Simulation summary

Ag2GeO3 (space group P212121) was studied in DFT-r2SCAN, where its calculated energy gap equals 0.41 eV. In the lab, Ag2GeO3 (phase not stated) shows a band gap of 1.8 eV. monoclinic Ba2CaP2 (space group P21/c) was studied in DFT-HSE06, where its calculated energy gap equals 2.18 eV. Within DFT-r2SCAN, rhombohedral Hf2NiGa3 (space group R-3m) is found to have a calculated energy gap of 0.00 eV. TiAl2 (space group I41/amd) was studied in DFT-r2SCAN, where its calculated energy gap equals 0.00 eV. Within DFT-HSE06, zinc-blende ZnS (space group F-43m) is found to have a calculated energy gap of 3.38 eV. In experiments on it, the band gap is 3.6 eV (sphalerite, at Γ). α-ThSi2-type lanthanum disilicide was studied in DFT-r2SCAN, where its calculated energy gap equals 0.00 eV. Experiment gives it a band gap of 0 eV (a metal, no gap). Within r²SCAN+rVV10, orthorhombic Ni2CrS4 (space group Imma) is found to have a calculated energy gap of 0.00 eV. theta-alumina was studied in an optimally tuned hybrid, where its calculated energy gap equals 8.41 eV. In the lab, it shows a band gap of 7.4 eV (θ).